We ran rev-vdW-DF2 on PtSnSe4 (P2/c, no. 13) (-2.4% uniaxial strain along [010]) and found that its longest Sn bond length in the first coordination shell is 2.758 Å and its ⟨ε⊥⟩ is 1.453 %.

We ran mBJ on Sb3N5 (Cmcm, no. 63) (remark: doubtful) and found that its hole effective mass (harmonic mean over directions) is 1.166 m_e.

We ran r2SCAN meta-GGA on Ag6AsPS6 (R3, no. 146) (-1.2% uniaxial strain along [0001]) and found that its conduction-band effective mass is 0.47 m_e.

When YInGa2Al2P6 (Cm) is calculated with DFT (PBEsol), the mean atomic volume is 22.6 A^3/atom.

We ran PET-OMAD-S (machine-learned potential) on VNb2TaO10 (Pm, no. 6) (at 4.5 GPa) and found that its mean atomic volume is 12.2 A^3/atom.

We ran DFT (PBEsol) on Cr (Im-3m) and found that its mean atomic volume is 11.2 A^3/atom. Measurements on it find a volume of 11.99 Å³/atom (diffraction).

When L12 PtFe3 is calculated with SevenNet-0 (machine-learned potential), the mean atomic volume is 13.1 A^3/atom. In the lab, it shows a volume of 14.49 Å³/atom (diffraction).

We ran DFT (PBE) on ZrLi4S3O (Cmc21, no. 36) (+1.6% uniaxial strain along [100]) and found that its a-axis length is 9.932 Å, its unit cell dimension b is 8.790 Å, its lattice parameter c is 7.371 Å, its mass density is 2.386 g/cc, its mean NN distance is 2.169 Å and its minimum distance from O to its nearest neighbors is 1.965 Å.

We ran RPBE+D3 on LiCl (P63/mmc) and found that its static dielectric constant κ is 18.3. As measured, LiCl (NaCl type, Fm-3m) has a static permittivity of 12 (infrared reflectivity oscillator fit).

When CaCl2 (R-3m, no. 166) (on the lattice of CdCl2) is calculated with PBE+D3(BJ), the hole effective mass (harmonic mean over directions) is 1.117 m_e.

We ran rigid-ion Morse (force field) on SnGe2SiO8 (Cmm2) (remark: without LO-TO splitting) and found that its highest Γ-point phonon frequency is 965 cm^-1.

When a sheet of YOCl is calculated with DFT (PBE), the in-plane ⟨Y2D⟩ is 109.7 N/m.

When GaTlSeTe (P3m1, no. 156) is calculated with PET-OMAD-S+D3(BJ) (machine-learned potential), the bulk modulus K is 33 GPa.

When Pb4BeSSe4 (I4mm, no. 107) is calculated with DFT (PBE), the mean atomic volume is 27.9 A^3/atom.

We ran PET-OMat-S (machine-learned potential) on NbSrO3 (I4/mcm, no. 140) (at 2.5 GPa) and found that its mean atomic volume is 13.3 A^3/atom. Experimentally, NbSrO3 (Pnma) at ambient pressure has a volume of 13.07 Å³/atom (diffraction).

We ran GW (G0W0@PBE) on LiIO3 (P63) (+3% uniaxial strain along [0001]) and found that its calculated lowest direct bandgap is 5.341 eV.

We ran MACE-MPA-0 (machine-learned potential) on CoNiAl2 (P2/m) (+1.5% biaxial strain in the (010) plane) and found that its E_strain is 4.688 meV per atom and its average in-plane stress (tensile positive) is 4.010 GPa.

When PbSi4C3Ge2 (R3m) is calculated with rev-vdW-DF2, the mean atomic volume is 15.3 A^3/atom.

We ran DFT (PBE) on Ga4CdMgO8 (F-43m, no. 216) (+1% biaxial strain in the (001) plane) and found that its lowest zone-center optical phonon frequency (negative if imaginary) is 120.1 cm^-1, its relative permittivity εr (electronic contribution, averaged over directions) is 4.158, its directionally averaged long-wavelength refractive index is 2.039 and its ne − no is -0.006.

When In3CuNi2 (Cmmm, no. 65) is calculated with DFT-LDA, the DOS within ~0.2 eV of EF is 0.414 states/eV per atom.

We ran MACE-MPA-0 (machine-learned potential) on a sheet of AgBiPCl (+1% biaxial strain in its plane) and found that its E_strain is 0.663 meV per atom and its average in-plane stress (tensile positive) is 0.310 N/m.

When zincblende AlN (+1.5% uniaxial strain along [111]) is calculated with DFT (PBE) (remark: without LO-TO splitting), the highest Γ-point phonon frequency is 637 cm^-1. Experimentally, AlN (F-43m) has a highest zone-centre phonon of 646 cm⁻¹ (film, infrared spectroscopic ellipsometry).

When ordered Hf0.5Ti0.5O2 (P-4m2, no. 115) is calculated with AM05, the ΔEf is -3.26 eV/atom. When HfTiO4 (orthorhombic alpha-PbO2 type, disordered, Pbcn) is measured, the formation enthalpy is -2034 kJ/mol (powder, 298 K, oxide-melt solution calorimetry with tabulated oxide enthalpies).

We ran vdW-DF on t-ZrO2 (+3.6% biaxial strain in the (001) plane) and found that its lowest zone-center optical phonon frequency (negative if imaginary) is -87.99 cm^-1.

When L12 LaPb3 (Pm-3m) is calculated with r2SCAN meta-GGA, the mean atomic volume is 30.2 A^3/atom. When it is measured, the volume is 29.52 Å³/atom (diffraction).

We ran DFT-LDA on SnHfSO (P3m1, no. 156) and found that its mean atomic volume is 17.5 A^3/atom.

When CrPdOSe (Cm) is calculated with DFT-LDA, the mean atomic volume is 13.5 A^3/atom.

We ran PBE0+D3(BJ)-ATM on CuAgBr2 (P3m1, no. 156) and found that its calculated energy gap is 2.74 eV.

When SnC3O8 (C2/m, no. 12) is calculated with DFT-LDA, the lowest zone-center optical phonon frequency (negative if imaginary) is -840.3 cm^-1.

When cubic SrF2 (Fm-3m, no. 225) (-0.5% biaxial strain in the (110) plane) is calculated with DFT (PBEsol), the mean atomic volume is 15.8 A^3/atom. Experimentally, unstrained SrF2 (Fm-3m) has a volume of 15.54 Å³/atom (diffraction).

We ran HSE03 on a sheet of CrSbS3 and found that its calculated energy gap is 0.00 eV.

When CsCl-type YIn is calculated with rSCAN, the mean atomic volume is 26.4 A^3/atom. In the lab, it shows a volume of 27.65 Å³/atom (diffraction).